Simulation summary

When triclinic C5H4N2O3Se2 in P-1 (at 6 GPa) is calculated with HSE06+D3, the computed Eg (direct) is 2.905 eV.
We ran DFT-HSE06 on Zn2TiO4 in P4122 and found that its computed Eg (direct) is 4.215 eV. When Zn2TiO4 (cubic inverse spinel, Fd-3m) is measured, the optical gap is 3.44 eV (direct Tauc plot, phase assigned within multiphase powder, diffuse reflectance Tauc plot).
When beta-germanium nitride in P63/m (+1.2% shear strain between [1-100] and [11-20]) is calculated with DD-r²SCANH, the computed Eg (direct) is 4.381 eV.
When Y3ScO6 in R-3 (+0.75% biaxial strain in the (10-10) plane) is calculated with DFT-HSE06, the computed Eg (direct) is 6.138 eV, the E_strained − E_unstrained is 1.207 meV per atom and the average in-plane stress (tensile positive) is 2.024 GPa.
We ran DFT-PBEsol on tetragonal Ge2SiN4 in I-42d (+2% uniaxial strain along [001], other dimensions held) and found that its computed Eg (direct) is 2.515 eV.
We ran HSE12s on LiTaO3 in R-3c (+6.75% shear strain between [0001] and [1-100]) and found that its computed Eg (direct) is 4.938 eV. In the lab, unstrained LiTaO3 (R3c) shows a smallest direct gap of 4.9 eV (298 K).
We ran DFT (LDA) on theta-alumina (+3.6% uniaxial strain along [100]) and found that its computed Eg (direct) is 4.780 eV. When unstrained Al2O3 (R-3c) is measured, the band gap is 8.8 eV.
When triclinic Mg2Pb2SbPAs2 in P1 is calculated with r²SCANh, the computed Eg (direct) is 0.558 eV.
When tetragonal LaScAl2O6 in P4/mmm is calculated with DFT-HSE06, the computed Eg (direct) is 4.080 eV.
We ran evGW0@r²SCAN on NaLi2InF6 in R3 and found that its computed Eg (direct) is 9.970 eV.
When triclinic C7H10N2O2 in P-1 (at 6 GPa) is calculated with DD-r²SCANH, the computed Eg (direct) is 7.319 eV.
When monoclinic BaHfAsPO8 in Cm is calculated with DFT-HSE06, the computed Eg (direct) is 6.533 eV.